DFT results

With PET-OMat-S (machine-learned potential), we obtain for As2Sc3Se [P63/mmc, no. 194] a cell volume per atom of 20.8 Å^3/atom.
With PET-MAD-S 1.6 (machine-learned potential), we obtain for C3Ge12Si [R3m] a cell volume per atom of 18.3 Å^3/atom.
Calculations on Nb12Ta2Ti [I4/m, no. 87] (-2.25% uniaxial strain along [001]) with PET-MAD-S 1.6 (machine-learned potential) yield a cell volume per atom of 18.1 Å^3/atom.
In experiments on unstrained AsGa (F-43m), the volume is 22.59 Å³/atom (diffraction). Calculations on SC16 AsGa [Pa-3, no. 205] (+2.4% biaxial strain in the (001) plane) with r²SCANh yield a cell volume per atom of 21.7 Å^3/atom.
With rVV10, we obtain for SiH3Br [Cmc21] a cell volume per atom of 16.8 Å^3/atom.
With LDA, we obtain for Li4CuBr5 [R3m] a cell volume per atom of 22.7 Å^3/atom.
Calculations on La6HfNbBi10 [P-31m] with r2SCAN yield a cell volume per atom of 30.3 Å^3/atom.
With r2SCAN, we obtain for AgCNi2Ru [P4/mmm, no. 123] a cell volume per atom of 11.8 Å^3/atom.
Experimentally, HgTe (F-43m) at ambient pressure has a volume of 33.50 Å³/atom (diffraction). With r2SCAN, we obtain for HgTe [P63/mmc, no. 194] (at 0.5 GPa) (remark: doubtful: it relaxed to a cell whose proportions differ from the given one's by over 8%) a cell volume per atom of 35.7 Å^3/atom.
With r2SCAN, we obtain for AlGaPt2Rh [Cmmm, no. 65] a cell volume per atom of 14.6 Å^3/atom.
Calculations on I4Na2Pb [P2/m, no. 10] with HSE06 yield a cell volume per atom of 39.8 Å^3/atom.
Calculations on Sc4CoCu2Ga [R-3m] (+1.2% biaxial strain in the (10-10) plane) with PET-OMat-S (machine-learned potential) yield a cell volume per atom of 17.3 Å^3/atom.